formula & symmetry & case & method & remark & result & expt. \\
\hline
orthorhombic ordered PtGe0.25Si0.75 & Pmc21 & - & r2SCAN meta-GGA & - & enthalpy of formation -0.6 eV atom⁻¹ & - \\
orthorhombic Ga3As2Sb & Imm2 & under biaxial strain of -3% in the (100) plane & revPBE+D3(BJ) & - & calculated band-gap energy 0.3 eV & - \\
tetragonal LuCuSSe & I41md & - & r2SCAN meta-GGA & - & D_calc 7.115 g/cm3; average nearest-neighbor distance 2.473 Å; cell parameter a 5.358 Å; lattice parameter c 11.37 Å; average of the 5 shortest interatomic distances from the Cu site 2.665 Å & - \\
Hf2Sn2S5Se3 & Pm & - & r2SCAN+D3(BJ) & - & average of the 6 shortest interatomic distances from the Hf site 2.595 Å & - \\
rhombohedral RuNiGe4 & R-3m & - & vdW-DF-cx & doubtful: it includes the strain energy of another functional's geometry & enthalpy of formation -0.1 eV atom⁻¹ & - \\
tetragonal La2NiAlO6 & P4/mmm & - & MACE-MPA-0 (machine-learned potential) & - & V/N 11 Å^3/atom & - \\
Heusler Co2FeSi & - & - & DFT (PBE) & - & net magnetic moment μ 1.4 Bohr magnetons per atom & saturation moment per atom 1.492 μB (L2_1 Heusler, 5 K, SQUID magnetometry) \\
monoclinic Cd3Bi2S2Cl8 & C2/m & - & PBE+D3 & - & B_0 29 GPa & - \\
cubic ordered Zn0.25Cd0.75O & P-43m & - & PW91 & - & V/N 16 Å^3/atom & - \\
orthorhombic titanium orthosilicate & Cmmm & - & WC & - & calculated band-gap energy 1.0 eV & - \\
Ge2In2Te5 & P-3m1 & - & rev-vdW-DF2 & doubtful & D(E) averaged from about 0.2 eV below to about 0.2 eV above E_F 0.206 states/eV per atom & - \\
rhombohedral Cd4Sn2SiGeO12 & R-3 & - & HSE06@PBE & - & calculated band-gap energy 2.5 eV & - \\
H2TaNbO6 & R3 & - & HSE06@PBE & - & calculated E_g (direct) 4.772 eV & - \\
WGeSi & Cm & +2% uniaxial strain along [010] & DFT-LDA & - & V/N 14 Å^3/atom & - \\
zinc-blende aluminium phosphide & - & - & DFT (PBE) & - & enthalpy of formation -0.6 eV atom⁻¹ & formation enthalpy -164.4 kJ/mol, or -0.8519 eV/atom (zincblende, 298.15 K) \\
Sr3Nb2TiO9 & P-3m1 & +1.5% uniaxial strain along [0001] & MACE-MPA-0 (machine-learned potential) & - & V/N 13 Å^3/atom & - \\
orthorhombic Bi2TiAlO6 & Amm2 & - & DFT (PBEsol) & - & V/N 12 Å^3/atom & - \\
zinc-blende Si0.5Ge0.5 & F-43m & P = 3 GPa & DFT-LDA & without LO-TO splitting & highest phonon wavenumber at q = 0 (without LO–TO splitting) 426 1/cm & Si0.5Ge0.5 (diamond-type random alloy, Fd-3m): highest zone-centre phonon 490 cm⁻¹ (film, 300 K, Raman scattering) \\
tetragonal LiLaSb2O7 & I-4m2 & under biaxial strain of -3% in the (001) plane & DFT-LDA & - & V/N 13 Å^3/atom & - \\
K2CaC2O6 & R-3m & -1.5% biaxial strain in the (0001) plane, other dimensions held & DFT (PBE) & - & lowest Γ-point phonon frequency excluding acoustic modes (imaginary reported as negative) 61.38 1/cm; relative permittivity ε_r (electronic contribution, averaged over directions) 2.545; static refractive index n(0) averaged over directions 1.595; optical anisotropy Δn (n_e − n_o) -0.173 & unstrained K2CaC2O6 (R-3m): refractive index 1.453 (at 589 nm, along c) \\
rhombohedral Sr2CaGa3Ge3H3 & R3 & - & DFT (PBE) & - & V/N 19 Å^3/atom & - \\
tetragonal Ag2CuNi & P4/mmm & P = 16 GPa & SevenNet-0 (machine-learned potential) & - & V/N 13 Å^3/atom & - \\
tin(IV) sulfide & - & two-dimensional crystal & DFT (PBE) & - & average two-dimensional elastic modulus E_2D 65.89 N/m & - \\
tetragonal W2MnFe & P4/mmm & - & LAK & - & calculated band-gap energy 0.0 eV & - \\